Computed values

crystal  space group  system  functional  remark  result  lab value
Ru5Rh  Pmm2  substitutional Ag impurity at the Rh site, 25% Ag doping  DFT-PBE  -  lattice parameter along the a axis 2.727 angstrom; b-axis lattice constant 12.96 angstrom; lattice parameter c 4.727 angstrom; mean distance between the dopant and its 12 nearest neighbours 2.730 angstrom; lattice volume change on a per-atom basis 0.925 %  -
P-aurous bromide  -  freestanding sheet, 4-layer-thick film  r²SCAN+D3(BJ)  -  energy of cleavage 0.29 J/m^2  -
TaMoN2  P-3m1  neutral Ta-on-Mo antisite defect (site 1 of 2), 32-atom host supercell  DFT-r2SCAN  -  N(E) within ~0.4 eV of EF 0.398 states/eV per atom  -
rock-salt PbTe  Fm-3m  Br substituting for Te, 1 in 16  DFT-PBEsol  -  lattice parameter along the a axis 6.445 angstrom; mean distance between the dopant and its 6 nearest neighbours 3.289 angstrom; lattice volume change on a per-atom basis -0.014 %  -
monoclinic ZrO2  P21/c  (010) surface, 5.2 Å film  DFT (LDA)  -  ionization potential (IP) 4.22 eV  -
Co2InSb  C2/m  (100) facet, 12.1 Å slab  DFT-PBEsol  -  E_surf 1.42 J/m^2  -
ScSbSeTe2  R3m  -  PBE+D3(BJ)  -  volume 27.7 Å³ per atom  -
InGaS3  R3c  (11-20) surface, 6.4 Å film  DFT-PBEsol  -  E_surf 0.43 J/m^2  -
Ba2ZrSnO6  P4/mmm  neutral Ba vacancy, 30-atom cell  r²SCAN+D3(BJ)  doubtful  total spin moment ms of the cell 2 Bohr magnetons  -
GaAlNAs  P3m1  -  PBE+D3(BJ)  doubtful  N(E) within ~0.4 eV of EF 0.117 states/eV per atom  -
CdTeMoO6  P-421m  sheet, 1 layer  r²SCAN+D3(BJ)  -  ionization potential (IP) 8.30 eV  -
dicopper sulfide  -  thin (001)-oriented layer, approximately 8 Å thick, with Au on the outermost Cu sites  DFT-r2SCAN  -  ionization potential (IP) 4.71 eV  -
cuprite red copper oxide  -  neutral native O interstitial, 24-atom host supercell  DFT-PBEsol  doubtful: the moment doesn't fit the electron count, so bands are partly filled on this k-mesh  total spin moment ms of the cell 1.821 Bohr magnetons; maximum site-projected spin moment 0.256 Bohr magnetons  -
NbMo  Cmmm  -  DFT-PBEsol  -  N(E) within ~0.2 eV of EF 0.632 states/eV per atom; average band velocity magnitude at EF 7.434 10⁵ m/s  -
hafnium(IV) carbide  P63mc  neutral Hf vacancy (site 2 of 2), 32-atom host supercell  DFT-PBE  -  average outward breathing displacement of the defect's nearest neighbours 0.266 angstrom; max. displacement of host atoms 0.603 angstrom  -
rutile vanadium(IV) oxide  -  -  DFT-PBEsol  -  volume 9.7 Å³ per atom  volume 9.77 Å³/atom (diffraction)
quartz (silicon(IV) oxide)  P3121  substitutional Ga impurity at the Si site, substitution level 1/9  DFT (LDA)  doubtful: it includes the strain energy of another functional's geometry  energy of substitution 6.21 eV  -
IrNi2Au  Pmmm  (110) facet, 4.3 Å slab  DFT-PBE  -  mean nearest-neighbour distance 2.543 angstrom; film thickness measured between the outermost atomic centers 2.477 angstrom; shortest nearest-neighbor distance 2.493 angstrom  -
merenskyite (palladium ditelluride)  -  (10-10) facet, 7.1 Å slab  WC  -  N(E) within ~0.2 eV of EF 0.267 states/eV per atom  -
Li2Sr2CTe  Pmn21  neutral Li vacancy (11-fold site), relative to the pure elements, supercell of 24 atoms  PET-OMat-S+D3(BJ) (machine-learned potential)  -  energy of formation 1.20 eV  -
K2AlInTe4  I-42m  -  DFT-PBEsol  -  volume 32.3 Å³ per atom  -
caesium hafnium chloride  Fm-3m  (111) facet, 11.9 Å slab  HSE06@PBE  -  CBM depth below vacuum 1.93 eV  -
AlGa3P4  P-43m  -  r²SCAN+D3(BJ)  -  volume 20.3 Å³ per atom  -
cupric selenide  F-43m  (110) facet, 7.6 Å slab  DFT-PBEsol  -  N(E) within ~0.2 eV of EF 0.847 states/eV per atom  -